CoNiZnGe (cobalt nickel zinc germanide) in No. 216, (110) slab, 6.0 Å film | HSE12s | largest atomic spin magnetic moment 1.950 μB
Y3Pt2AuZn3 intermetallic in No. 189 | MACE-MPA-0 (machine-learned potential) (remark: without LO-TO splitting) | highest optical phonon frequency at Γ 154 cm⁻¹
CsK2Br3 (cesium potassium bromide) in No. 164, selenium atom occupying a bromine lattice site (Se_Br) (next to 6 K), 1 in 12 | vdW-DF-cx | total magnetization of the cell 1 μB | largest atomic spin magnetic moment 0.896 μB
Sr2PtI in P21/m, (010) surface, 8.9 Å film | r²SCAN | WF 2.40 eV
BaH2TeO2F4 in No. 31, (100) slab, 8.2 Å film | SevenNet-0 (machine-learned potential) | surface energy γ 0.21 J m-2
orthorhombic Cu2GeSe3 in Imm2, Te substituting for Se (next to 2 Cu and 2 Ge), 1 in 15 | r²SCAN | substitutional energy 0.40 eV
vanadium(III) chloride in No. 162 | rVV10 | mean atomic volume 22.3 Å^3/atom; vs experimental value: VCl3 (R-3): volume = 22.62 Å³/atom (diffraction)
Ti3VC3 (titanium vanadium carbide) in No. 63 | rMS-RPBEl (remark: doubtful: the average over energy may be far from the value at the Fermi level itself, and can even change the other way) | density of states N(E) averaged over approximately EF ± 0.4 eV 0.431 states/eV per atom
Al4P3As in No. 156, (11-20) slab, 3.9 Å film | GW (G0W0 from PBEsol) | calculated VBM–CBM gap 3.72 eV
Mo4S7Te in No. 8, neutral tellurium self-interstitial (Te_i), 24-atom cell | r²SCAN (remark: doubtful: the cells may differ in a second way, such as a distortion that only some of them made, so their differences needn't come from the stated change) | calculated energy gap between occupied and unoccupied states 0.000 eV
PdNi7 intermetallic in No. 123, platinum atom occupying a nickel lattice site (Pt_Ni) (site 3 of 4), 14.3% Pt | PBEsol | a 2.599 Å | lattice parameter c 13.77 Å | average of the 12 shortest interatomic distances from the doping site 2.606 Å | atomic volume change ΔΩ/Ω0 5.948 %
BaAg2SnS3Se in No. 1 | MACE-MPA-0 (machine-learned potential) | E_f -0.77 eV/atom
hafnium oxide in No. 29, yttrium atom occupying a hafnium lattice site (Y_Hf), 6.25% Y | PBEsol (remark: doubtful: the moment doesn't fit the electron count, so bands are partly filled on this k-mesh) | calculated width of the largest electronic gap close to EF 4.336 eV | calculated energy gap between occupied and unoccupied states 0.000 eV; vs experimental value: undoped HfO2 (phase not stated): band gap = 5.65 eV (indirect)
RuCo4Cu3 intermetallic in No. 47 | PBEsol | density of states N(E) averaged over approximately EF ± 0.4 eV 1.228 states/eV per atom | spin polarization near the Fermi level -40.80 % | largest atomic spin magnetic moment 1.592 μB
CuNiSbS3 in No. 19, (001) slab, 12.1 Å film | SOGGA | electron affinity (EA) 4.48 eV
CdZn6Te7 (cadmium zinc telluride) in No. 160, neutral zinc monovacancy (V_Zn) (site 1 of 6), 42-atom cell, from the pure elements | HSE06 (remark: doubtful: it includes the strain energy of another functional's geometry) | ΔEf 3.00 eV
Sc3SiC in No. 221, germanium atom occupying a silicon lattice site (Ge_Si), 1 in 7 | PET-OMat-S (machine-learned potential) | substitutional energy -0.33 eV
Sn2HgS3 (tin mercury sulfide) in No. 139, (100) slab, 8.1 Å film | HSE06 | calculated VBM–CBM gap 1.93 eV
SrGa6 in P4/mmm | HSE06 | calculated VBM–CBM gap 0.00 eV
YCrO4F in No. 12, bromine atom occupying an oxygen lattice site (Br_O) (site 1 of 3), 1 in 16 | LDA | total magnetization of the cell 1 μB | largest atomic spin magnetic moment 0.925 μB
SrBiSe2F, germanium atom occupying a bismuth lattice site (Ge_Bi) in a sheet, 1 in 4 | r²SCAN | average distance from the dopant site to its nearest neighbor 2.363 Å
CdGeBr4 in No. 12 | N12 | calculated VBM–CBM gap 2.40 eV
Ti3Ru intermetallic in No. 123, (110) slab, 4.3 Å film | r²SCAN | surface energy γ 2.02 J m-2
ZrPd2Zn2 intermetallic in No. 127 | PBEsol | mean atomic volume 15.4 Å^3/atom